{"compound": "Gd3Pd4", "space_group": "R-3", "system": "(4-3-11) surface", "method": "DFT (r2SCAN)", "surface energy γ [J/m2]": 1.19}
{"compound": "β-LaSc3(BO3)4", "system": "temperature: 100", "method": "hybrid DFT (HSE06)", "c-axis lattice thermal conductivity at 100 K from the Boltzmann transport equation with HSE06 [W/(m K)]": 14.07}
{"compound": "KTaWO6", "space_group": "Ima2, no. 46", "method": "r²SCAN+rVV10", "shear elastic modulus [GPa]": 59, "elastic modulus [GPa]": 147}
{"compound": "Sr2Ca2Sb2O", "space_group": "I4/mmm, no. 139", "method": "AMSET without the carriers' screening of phonons (r²SCAN's bands fitted to HSE06's, with spin-orbit coupling)", "hole mobility at 600 K (AMSET) [cm² V⁻¹ s⁻¹]": 18, "peak thermoelectric power factor (PF) for holes calculated with AMSET at 600 K [μW/(cm K²)]": 6.2, "thermoelectric power from AMSET for 10¹⁹ holes/cm³ at 600 K [uV/K]": 335, "p-type zT_max at 600 K for an assumed κ_lat": 0.30, "μ_h (AMSET, 600 K, second-best axis) [cm² V⁻¹ s⁻¹]": 24, "1/τ_POP (holes, pure crystal, 600 K) [per ps]": 222.0}
{"compound": "InAl2P3", "space_group": "Cc", "method": "r²SCAN+rVV10", "enthalpy of formation [eV per atom]": -0.60}
{"compound": "ScMn2Ga5", "space_group": "I4/mmm", "system": "(100) surface", "method": "DFT (r2SCAN)", "surface energy γ [J/m2]": 1.26}
{"compound": "Rb2Fe2TiMo6O24", "space_group": "P-1, no. 2", "method": "r²SCAN+U", "enthalpy of formation [eV per atom]": -2.08}
{"compound": "Ba12PtAu6", "space_group": "R-3, no. 148", "method": "DFT (r2SCAN)", "magnetic moment [μB per atom]": 0.00}
{"compound": "YBiCr2O8", "space_group": "F222, no. 22", "method": "r²SCAN+U", "magnetic moment [μB per atom]": 0.17}
{"compound": "Er2GeSi2", "space_group": "Immm", "method": "phonons alone in r²SCAN, at 300 K", "r2SCAN electron mean free path at room temperature [nm]": 10.0}
{"compound": "Na3OBr", "space_group": "Pm-3m", "system": "temperature: 300", "method": "Boltzmann equation in the hybrid HSE06", "HSE06-BTE ⟨κ_l⟩ at room temperature [W/(m K)]": 1.99, "lattice contribution to the thermal conductivity at room temperature, minimized over direction (Boltzmann equation, HSE06 hybrid functional) [W/(m K)]": 1.99, "lattice thermal conductivity anisotropy ratio κ_max/κ_min at room temperature (BTE, HSE06)": 1.00, "mean relative phonon linewidth at room temperature (BTE, HSE06) [%]": 5.53, "coherence (tunnelling) conductivity normalised to total κ_L at room temperature (HSE06 + BTE) [%]": 11.87}
{"compound": "AuSb3", "space_group": "R-3m, no. 166", "method": "r²SCAN+rVV10, harmonic", "r2SCAN-calculated lowest optical vibrational frequency at Γ (minus sign for imaginary modes) [cm-1]": 89, "max. phonon frequency at q = 0 (r2SCAN, without NAC) [cm-1]": 131, "DFT (r2SCAN) frequency of the lowest-lying period-doubling lattice mode (imaginary taken as negative) [cm-1]": 39, "r²SCAN minimum phonon frequency (negative if imaginary, otherwise set to 0) [cm-1]": 0, "maximum phonon frequency (r2SCAN) [cm-1]": 133, "r²SCAN mean phonon frequency [cm-1]": 91}
{"compound": "RbZn(SO4)Cl", "space_group": "P21/c, no. 14", "method": "Boltzmann equation in r²SCAN", "r2SCAN BTE mode-averaged phonon linewidth normalized by frequency at room temperature [%]": 27.36}
{"compound": "HgIn2Te2", "space_group": "R-3m, no. 166", "method": "r²SCAN+rVV10", "calculated direct gap E_g^dir [eV]": 0.89}
{"compound": "PrInO3(121) slab", "space_group": "Pnma, no. 62", "method": "DFT (r2SCAN)", "surface energy γ [J/m2]": 1.23}
{"compound": "UCo2Ge2", "space_group": "I4/mmm", "system": "(102) surface", "method": "DFT (r2SCAN)", "surface energy γ [J/m2]": 1.61}
{"compound": "Ba4Hf3O10", "space_group": "I4/mmm, no. 139", "method": "an optimally tuned hybrid (PBE-based, with a spin-orbit correction)", "calculated smallest vertical gap minus fundamental gap at the optimally tuned hybrid level [eV]": 0.04}
{"compound": "Nb8Fe", "space_group": "Fmmm", "system": "(001) surface", "method": "r²SCAN+rVV10", "work function [eV]": 4.70}
{"compound": "Sc2CdC", "space_group": "P63/mmc", "method": "DFT (r2SCAN)", "enthalpy of formation [eV per atom]": -0.52}
{"compound": "CrNi9Ge2", "space_group": "P4/mmm", "method": "DFT (r2SCAN)", "enthalpy of formation [eV per atom]": -0.14}
{"compound": "calcite-type ScBO3", "method": "DD-RSH-CAM", "calculated smallest vertical gap relative to the band gap E_g, both from DD-RSH-CAM [eV]": 0.03}
{"compound": "Fe7Ni3", "space_group": "C2/m, no. 12", "method": "DFT (r2SCAN)", "shear elastic modulus [GPa]": 69, "elastic modulus [GPa]": 183}
{"compound": "Ir2Cu", "space_group": "P-3m1", "system": "(01-13) surface", "method": "DFT (r2SCAN)", "surface energy γ [J/m2]": 2.61}
{"compound": "AgAlS2", "space_group": "P3m1", "method": "hybrid DFT (HSE06)", "calculated band-gap energy [eV]": 2.89, "expt.": "AgAlS2 (chalcopyrite, I-42d): band gap 3.13 eV"}
{"compound": "SrCuAs", "space_group": "P63/mmc, no. 194", "method": "hybrid DFT (HSE06)", "enthalpy of formation [eV per atom]": -0.94}
{"compound": "Ag2MgGeO4", "space_group": "I-4", "method": "DFT (r2SCAN)", "calculated density [g cm⁻³]": 5.70, "decomposition energy ΔE_d (compound minus competing phases) [meV atom⁻¹]": 42, "atomization energy per atom [eV per atom]": 4.32}
{"compound": "Y2OS2", "space_group": "P21/c", "method": "DFT (r2SCAN)", "average volume per atom [Å³ per atom]": 19.3, "expt.": "volume 19.20 Å³/atom (293 K, diffraction)"}
{"compound": "CaSeO3", "space_group": "P21/c, no. 14", "method": "DFT (r2SCAN)", "calculated density [g cm⁻³]": 3.91, "decomposition energy ΔE_d (compound minus competing phases) [meV atom⁻¹]": -84, "atomization energy per atom [eV per atom]": 4.66}
{"compound": "LiZnP", "space_group": "F-43m, no. 216", "method": "HSEsol", "remark": "without LO-TO splitting", "highest Γ-point phonon frequency [cm-1]": 380, "expt.": "highest zone-centre phonon 363 cm⁻¹ (Raman scattering)"}
{"compound": "D023-ZrGa3", "space_group": "I4/mmm", "system": "wavelength: 1550, thickness: 10", "method": "DFT (r2SCAN)", "minimum ħω_p over polarizations [eV]": 3.68, "ratio of the second-largest to the largest principal plasma energy": 1, "reflectance at 1550 nm [%]": 72, "−ε_1/ε_2 at 1550 nm": 0.24, "CIELAB L*": 81, "red–green coordinate a*": -1}
{"compound": "HfAsTe(010) slab", "space_group": "Immm, no. 71", "method": "r²SCAN+rVV10", "surface energy γ [J/m2]": 0.75}
{"compound": "Y3Co4", "space_group": "Immm", "method": "r²SCAN+DMFT at 600 K with a fixed double counting", "light transmittance τ_v (metal film, thickness 10 nm, DMFT) [%]": 20, "calculated paramagnetic-state gap in the dynamical mean-field theory calculation of optical properties [eV]": 0.0, "conductivity spectral weight from 0 to 0.5 eV in DMFT, normalised to its band-theory value [%]": 98, "α_DMFT(λ = 5000 nm) [per μm]": 19.8, "DMFT reflectance at 5000 nm [%]": 77, "flat-surface solar absorptivity calculated by DMFT [%]": 39.1}